DFT results

[PBE] AgAlPt3O8 in R3m: computed band gap = 1.09 eV
[RPBE] R8 elemental silicon: computed band gap = 0.00 eV [expt.: Si (diamond, Fd-3m): band gap = 1.14 eV (298 K)]
[HSE06@PBE] monoclinic ZrCl4 (zirconium chloride) in P2/c, uniaxially strained by -2% along [100]: computed band gap = 5.20 eV
[HSE06] orthorhombic TaPb2ScO6 in Pmm2: computed band gap = 3.66 eV
[PBE] In2STe2, sheet: computed band gap = 0.00 eV
[r2SCAN] orthorhombic W3NbTa2 in Cmmm, biaxial ε_∥ = +2%, (001) plane: computed band gap = 0.00 eV
[PBEsol] rock-salt InN in Fm-3m (remark: doubtful: so small a gap may close between the k-points): computed band gap = 0.04 eV [expt.: InN (P63mc): band gap = 0.7 eV (300 K, direct)]
[LDA] YSc4Al2N7 in I4mm, -1.6% biaxial strain in the (100) plane: computed band gap = 0.00 eV
[r2SCAN] Hf2AlB2 in Cmmm: computed band gap = 0.00 eV
[PBEsol] ZrSeTe, free-standing 2D crystal: computed band gap = 0.24 eV
[HSE06] orthorhombic ordered Mg0.5Zn0.5Se in Cmmm: computed band gap = 2.81 eV
[WC] cubic CaZrO3 (calcium zirconium trioxide) in Pm-3m, same cell size and shape as CaTiO3: computed band gap = 3.33 eV
[PBE] Al in Fm-3m, -3.6% biaxial strain in the (110) plane: computed band gap = 0.00 eV [expt.: unstrained Al (Fm-3m): band gap = 0 eV (a metal, no gap)]
[optB88-vdW] tetragonal VTiHf2N4 in P4mm: computed band gap = 0.00 eV
[r2SCAN] trigonal Hg7MgS6Se2 in P3m1: computed band gap = 0.00 eV
[PBE] HfNI, sheet: computed band gap = 0.97 eV
[GW (G0W0@PBE)] trigonal ZnCd2Se3 in P3m1: computed band gap = 1.11 eV [expt.: ZnCd2Se3 (alloy, P63mc): band gap = 1.99 eV (295 K, photoluminescence)]
[AM05] tetragonal ordered Hf0.5Zr0.5O2 in P-4m2: computed band gap = 4.16 eV
[HSE06@PBE] orthorhombic AlGaSrTe4 in I222 (remark: doubtful): computed band gap = 1.27 eV
[LDA] MoWVS6, free-standing 2D crystal: computed band gap = 0.00 eV
[PBE] cubic double perovskite La2MnCoO6 in Fm-3m: computed band gap = 0.00 eV
[HSE06@PBE] chalcopyrite beryllium silicon nitride, uniaxially strained by +1.6% along [001]: computed band gap = 4.88 eV
[HSE06@PBE] monoclinic AuCsBr2Cl in Cm, biaxial ε_∥ = +1%, (100) plane: computed band gap = 0.77 eV
[PBE0@PBE] orthorhombic ordered Mg0.5Zn0.5O in Pmn21: computed band gap = 4.17 eV [expt.: Mg0.5Zn0.5O (alloy): band gap = 4.5 eV (film, metastable solid solution)]
[LDA] hexagonal ordered Pd2Ge0.75Si0.25 in P-6m2: computed band gap = 0.00 eV
[LDA] trigonal MgBrI in P3m1, uniaxially strained by +0.8% along [11-20]: computed band gap = 3.03 eV
[HSE06@PBE] h-boron nitride, +2% strain along [11-20], no Poisson relaxation: computed band gap = 4.71 eV [expt.: unstrained BN (h-BN, P63/mmc): band gap = 6.1 eV]
[HSE06@PBE] rhombohedral HfAl2SrO6 in R32: computed band gap = 5.62 eV
[HSE06] trigonal PtTiSe2Te2 in P-3m1, at 3 GPa: computed band gap = 0.00 eV
[GLLB-SC] orthorhombic PbHfO3 (lead hafnium oxide) in Amm2, biaxial ε_∥ = +2.4%, (100) plane: computed band gap = 4.79 eV [expt.: unstrained PbHfO3 (perovskite, Pbam): band gap = 3.4 eV (optical measurement)]
[PBEsol] hexagonal In6GeS in P-6m2: computed band gap = 0.00 eV
[HSE06@PBE] cubic ZnWO4 (zinc tungsten oxide) in F-43m, same cell size and shape as ZnTeO4: computed band gap = 6.66 eV